{"compound": "CaSn2Te3", "space_group": "P-3m1", "system": "-2% biaxial strain in the (0001) plane", "method": "GLLB-SC", "calculated minimum direct band gap [eV]": 1.100}
{"compound": "AuRh7", "space_group": "Fm-3m", "system": "-1.2% uniaxial strain along [110]", "method": "GFN1-xTB (tight binding)", "energy difference ΔE with respect to the unstrained lattice [meV atom⁻¹]": 0.873, "uniaxial normal stress (compression negative) [GPa]": -1.950}
{"compound": "Cr2S2ClI", "space_group": "No. 25", "method": "r2SCAN+rVV10", "max. atomic spin moment ms [Bohr magnetons]": 3.078}
{"compound": "Cu2NiSn", "space_group": "No. 123", "system": "under uniaxial strain of -4.5% in the [110] direction", "method": "DFT (r2SCAN)", "mean density of states in a window of roughly ±0.2 eV centred on EF [states/eV per atom]": 0.390, "Fermi-surface average of vF [10⁵ m/s]": 7.796, "energy difference ΔE with respect to the unstrained lattice [meV atom⁻¹]": 18.68, "uniaxial normal stress (compression negative) [GPa]": -11.19}
{"compound": "Cu3Ag2Sn", "space_group": "No. 38", "system": "under uniaxial strain of +3.6% in the [100] direction", "method": "r2SCAN-L", "calculated band gap Eg [eV]": 0.00}
{"compound": "Mg2NbO3", "space_group": "P-3m1", "system": "on the lattice of Mg2VO3", "method": "PBEsol+DMFT", "largest lasting magnetic moment of any d shell in the paramagnetic regime [Bohr magnetons]": 0.088, "maximum short-time (τ = 0) d-shell moment [Bohr magnetons]": 1.531, "quasiparticle mass enhancement": 1.138}
{"compound": "C10H5ClO3", "space_group": "No. 2", "system": "at p = 2 GPa", "method": "HSE06+D3(BJ)", "electron band mass [m_e]": 3.59}
{"compound": "Mg2CuAlSe4", "space_group": "No. 121", "method": "DFT-LDA", "directional harmonic mean hole mass ⟨1/mh*⟩⁻¹ [m_e]": 0.556}
{"compound": "Ti2P2O9", "space_group": "No. 14", "system": "under uniaxial strain of +1.6% in the [010] direction", "method": "MACE-MPA-0 (machine-learned potential)", "V/N [A^3/atom]": 16.4, "experiment": "unstrained Ti2P2O9 (P-1): volume 14.88 Å³/atom (diffraction)"}
{"compound": "MnFe2Ga", "space_group": "P4/mmm", "method": "hybrid DFT (HSE06)", "remark": "doubtful", "V/N [A^3/atom]": 13.9}
{"compound": "LaFI2", "space_group": "No. 160", "method": "SevenNet-0+D3(BJ) (machine-learned potential)", "remark": "without LO-TO splitting", "ω_max(Γ) [cm⁻¹]": 205}
{"compound": "Fe6PtNi2", "space_group": "No. 164", "method": "MN15-L", "magnetic moment per atom [μB/atom]": 2.17}
{"compound": "ordered In0.2Al0.8N", "space_group": "No. 44", "method": "DFT-LDA", "remark": "doubtful", "directional harmonic mean hole mass ⟨1/mh*⟩⁻¹ [m_e]": 1.082}
{"compound": "Ga3Al2N2P3", "space_group": "No. 8", "method": "PBEsol0", "calculated band gap Eg [eV]": 1.48}
{"compound": "URuGa", "space_group": "P-62m", "system": "+2.25% uniaxial strain along [0001]", "method": "DFT (r2SCAN)", "magnetic moment per atom [μB/atom]": 0.66}
{"compound": "Na2Se5", "space_group": "No. 12", "method": "HSE03", "strong-absorption edge at α = 10 × 10⁴ cm⁻¹ [eV]": 1.803, "R at 589 nm [%]": 38.96, "refractive index at 589 nm": 4.141, "optical extinction coefficient at a wavelength of 589 nm": 0.841, "refractive index at 193 nm": 1.432, "optical extinction coefficient at a wavelength of 193 nm": 1.200}
{"compound": "CdHg3MgSe5", "space_group": "No. 44", "system": "at p = 4.5 GPa", "method": "DFT (PBEsol)", "V/N [A^3/atom]": 26.2}
{"compound": "Cr2TaNbC4", "space_group": "No. 10", "method": "DFT-LDA", "magnetic moment per atom [μB/atom]": 0.36}
{"compound": "Zr3PtS6Se2", "space_group": "No. 156", "system": "-4.5% equibiaxial strain in (0001), other strain components zero", "method": "MACE-MPA-0+D3(BJ) (machine-learned potential)", "energy difference ΔE with respect to the unstrained lattice [meV atom⁻¹]": 53.17, "average in-plane stress (tensile positive) [GPa]": -9.511}
{"compound": "InN", "space_group": "No. 136", "system": "under biaxial strain of -1% in the (001) plane", "method": "DFT (PBEsol)", "energy difference ΔE with respect to the unstrained lattice [meV atom⁻¹]": 1.851, "average in-plane stress (tensile positive) [GPa]": -1.588}
{"compound": "IrAl8", "space_group": "No. 139", "method": "mBEEF", "mean density of states in a window of roughly ±0.2 eV centred on EF [states/eV per atom]": 0.415}
{"compound": "Fe3PdPtNi7", "space_group": "Pmmm", "method": "DFT (r2SCAN)", "V/N [A^3/atom]": 11.8}
{"compound": "SnP2O6F2", "space_group": "No. 147", "method": "PBEsol+D3", "remark": "doubtful: it includes the strain energy of another functional's geometry", "heat of formation [eV atom⁻¹]": -2.25}
{"compound": "InScB2N4", "space_group": "No. 156", "method": "DFT-LDA", "V/N [A^3/atom]": 9.8}